Formula & Symmetry & System & Functional & Remark & Result & experiment \\
\hline
K2SrTa2O7 & I4/mmm & - & PBEsol & - & conduction-band effective mass 0.43 m₀ & - \\
B11 TiCu & - & strained +0.75% in shear between [110] and [001] & EAM (force field) & - & strain-induced change in total energy 0.164 meV/atom; shear component of the stress tensor 0.546 GPa & - \\
Ba2Zn7Al & P-4m2 & - & PBEsol & - & calculated density 5.948 g/cm^3; average nearest-neighbor distance 2.758 Å; ⟨d_NN⟩ (Ba site, 16-fold coordination) 3.451 Å & - \\
TiPt7 & I4/mmm & +1% biaxial strain parallel to (001) & r2SCAN & - & lattice parameter a 3.973 Å; c-axis length 15.56 Å; calculated density 19.12 g/cm^3; average nearest-neighbor distance 2.743 Å; shortest Ti nearest-neighbour distance 2.728 Å; longest Ti–neighbour distance in the first coordination sphere 2.809 Å & - \\
Y3AlTe6 & R-3 & under 1 GPa & evGW@r2SCAN & - & calculated energy band gap 1.3 eV & - \\
CsTlCu2Br4 & I222 & - & PBEsol & - & compression modulus 9 GPa & - \\
Ta2TiWCo8 & P-4m2 & under 2 GPa & PBEsol & - & net magnetization 0.2 Bohr magnetons per atom & - \\
NbMoPt6 & P4/mmm & - & r2SCAN & - & ΔE_f -0.4 eV atom⁻¹ & - \\
ordered InSb0.6As0.4 & C2 & - & r2SCAN & - & ΔE_f -0.3 eV atom⁻¹ & - \\
InGa5N3As3 & Pmm2 & - & r2SCAN & - & calculated density 5.880 g/cm^3; average nearest-neighbor distance 2.120 Å; lattice parameter a 3.641 Å; lattice parameter b 11.11 Å; c-axis length 5.098 Å; ⟨d_NN⟩ (N site, 4-fold coordination) 2.099 Å & - \\
LaPtPO & P4/nmm & - & TM & doubtful: it includes the strain energy of another functional's geometry & ΔE_f -2.0 eV atom⁻¹ & - \\
Cs2SiH6 & Fm-3m & uniaxial [001] strain of +1% & GAM & - & conduction-band effective mass 0.45 m₀ & - \\
ZrMoWO8 & Cm & under 6 GPa & PBEsol & doubtful & conduction-band effective mass 1.63 m₀ & - \\
neptunium & P4/nmm & - & r2SCAN+SOC & doubtful & average Fermi velocity 1.845 10⁵ m/s & - \\
SiH8 & I-4m2 & at 0.5 GPa & evGW@r2SCAN & - & calculated energy band gap 12.2 eV & - \\
C2H8FN4O4P & Cc & uniaxial [001] strain of -2.4% & HSE06+D3 & - & lattice parameter a 6.582 Å; lattice parameter b 7.021 Å; c-axis length 15.92 Å; calculated density 1.841 g/cm^3; average nearest-neighbor distance 1.151 Å; shortest P nearest-neighbour distance 1.482 Å & C2H8FN4O4P (Cc): a = 6.657, b = 6.995, c = 16.288 Å (single crystal, 119.8 K, single-crystal X-ray diffraction, on the paper's own axes) \\
FeCo2PtN & P4/mmm & - & rMS-RPBEl & - & density of states within about 0.2 eV of the Fermi energy 0.510 states/eV per atom; spin polarisation in the vicinity of the Fermi level -57.57 %; largest atomic spin magnetic moment 2.810 μ_B & - \\
AmNTe & P4/nmm & - & rVV10+SOC & - & density of states within about 0.2 eV of the Fermi energy 1.021 states/eV per atom; largest atomic spin magnetic moment 5.070 μ_B; largest absolute orbital contribution to an atom's magnetic moment 0.975 μ_B & - \\
W2Mo2Ni & P1 & +1.5% biaxial strain in the (001) plane & r2SCAN & - & longest W–neighbour distance in the first coordination sphere 3.252 Å; strain along the (001) plane normal -1.929 % & - \\
Mo2ZrTiSi4 & Pm & - & r2SCAN & - & ΔE_f -0.5 eV atom⁻¹ & - \\
Ca2LaPt2PdSn3 & Amm2 & - & PBEsol & - & ΔE_f -0.9 eV atom⁻¹ & - \\
Al2PSb & P3m1 & - & r2SCAN & - & calculated energy band gap 0.7 eV & - \\
Pb2Si2CGe3 & Cmm2 & - & PBEsol & - & calculated energy band gap 0.0 eV & - \\
Sc2OIBr & C2/m & - & HLE16 & doubtful: the gap is so narrow that the bands may be inverted & conduction-band effective mass 3.35 m₀ & - \\
BaAgGa3 & I4mm & - & PET-OMat-S (machine-learned potential) & - & average volume per atom 24 Å³ per atom & - \\
Hf3Ga2 & P4/mbm & - & r2SCAN & - & average volume per atom 19 Å³ per atom & - \\
BaSr2Ti3O9 & P-3m1 & uniaxial [11-20] strain of +1.6% & r2SCAN & doubtful: the result may have an error that comes from the set-up or the analysis & conduction-band effective mass 0.62 m₀ & - \\
NbCo6Ni5 & Cmmm & - & HSE06 & - & calculated energy band gap 0.0 eV & - \\
ZrSe3 & - & sheet, +2.4% biaxial strain in its plane & r2SCAN & - & average nearest-neighbor distance 2.546 Å; vertical distance between the top and bottom atoms 6.110 Å; shortest Zr nearest-neighbour distance 2.749 Å; longest Zr–neighbour distance in the first coordination sphere 2.961 Å & - \\
Ir4CoAl5 & P4/mmm & +2.4% biaxial strain in the (001) plane & MS2 & - & net magnetization 0.1 Bohr magnetons per atom & - \\
lanthanum ferrite & R-3c & parallel spin configuration & PBEsol & - & lattice parameter a 5.427 Å; c-axis length 13.09 Å; calculated density 7.244 g/cm^3; average nearest-neighbor distance 2.033 Å & LaFeO3 (orthorhombic perovskite, Pbnm setting, Pnma): density = 6.656 g/cm³ (X-ray density) \\
HfTiVTe6 & P3m1 & -1.6% biaxial strain parallel to (0001) & LDA & - & density of states within about 0.2 eV of the Fermi energy 0.563 states/eV per atom; spin polarisation in the vicinity of the Fermi level 35.87 %; largest atomic spin magnetic moment 1.209 μ_B & - \\